* Al5AsP4 (space group I-4), +2.4% axial strain in the [001] direction: PBE+D3(BJ) volume per atom 20.9 Å³/atom
* CO4Si (space group Cmmm), under 5 GPa pressure: MACE-MPA-0+D3(BJ) (machine-learned potential) (remark: doubtful: it relaxed to a cell whose proportions differ from the given one's by over 8%) volume per atom 7.8 Å³/atom
* LaLuO3 (space group P3m1), at 16 GPa: PBE volume per atom 13.2 Å³/atom
* Ag-Ni-Sn compound Ag5NiSn2 (space group Pmm2): r2SCAN volume per atom 17.7 Å³/atom
* PbBaZr2O6 (space group P4/mmm), +2% uniaxial strain along [100]: PET-MAD-S 1.6 (machine-learned potential) volume per atom 14.8 Å³/atom
* titanium(IV) sulfide (space group P-3m1): PBE+D3(BJ) volume per atom 17.9 Å³/atom; vs measured: volume = 19.14 Å³/atom (diffraction)
* WRuIr2O8 (space group Cmmm), -3% biaxial strain in the (100) plane: r2SCAN volume per atom 10.5 Å³/atom
* Mg2SSe (space group P3m1), -1% axial strain in the [0001] direction: PBEsol volume per atom 24.2 Å³/atom
* Pt-Cu-Al compound PtCu2Al (space group R3m): EAM (force field) volume per atom 12.8 Å³/atom
* PbGe3Te4 (space group Pm): r²SCAN+rVV10 volume per atom 29.3 Å³/atom
* Nb-W-Mo compound NbW2Mo (space group P4mm): PET-OMat-S (machine-learned potential) volume per atom 16.5 Å³/atom
* tungsten cobalt arsenide (WCoAs) (space group P4/nmm): PET-OMat-S (machine-learned potential) volume per atom 13.7 Å³/atom
* yttrium scandium indium nitride (YSc2InN4) (space group I-4m2): PBEsol volume per atom 12.3 Å³/atom
* manganese metagermanate (space group R3c), (0001) biaxial strain, ε = -2.4%: PBE volume per atom 10.1 Å³/atom; vs measured: unstrained MnGeO3 (Pbca): volume = 12.20 Å³/atom (diffraction)
* B31 nickel monosilicide, (001) biaxial strain, ε = +1%: MACE-MPA-0 (machine-learned potential) volume per atom 12.2 Å³/atom; vs measured: unstrained NiSi (Pnma): volume = 12.15 Å³/atom (diffraction)
* CdZn2O3 (space group Imm2), +1.5% biaxial strain in the (100) plane: PBE volume per atom 14.0 Å³/atom
* barium nickel sulfide (BaNiS2) (space group P4/nmm): PBE volume per atom 21.7 Å³/atom; vs measured: volume = 21.82 Å³/atom (diffraction)
* rhombohedral double perovskite Ba2BiO6Ta, (0001) biaxial strain, ε = +1%: PET-OMAD-S (machine-learned potential) volume per atom 15.7 Å³/atom
* W4SSe7 (space group Pm), +0.5% biaxial strain in the (001) plane: GFN1-xTB (tight binding) volume per atom 18.8 Å³/atom
* Al2As2InP (space group Imm2), (010) biaxial strain, ε = +1.2%: PET-MAD-S 1.6 (machine-learned potential) volume per atom 24.2 Å³/atom
* thulium manganese phosphide (TmMnP2) (space group P4/nmm): PBE volume per atom 16.1 Å³/atom
* lithium tin tungsten sulfide (Li6SnWS8) (space group P-42m): PET-MAD-S 1.6 (machine-learned potential) volume per atom 27.3 Å³/atom
* AsHg3Sb (space group Cmme), under 1.5 GPa pressure: PBEsol volume per atom 24.9 Å³/atom
* LaIr3B2 (space group P6/mmm): MACE-MPA-0 (machine-learned potential) volume per atom 14.1 Å³/atom; vs measured: volume = 13.82 Å³/atom (diffraction)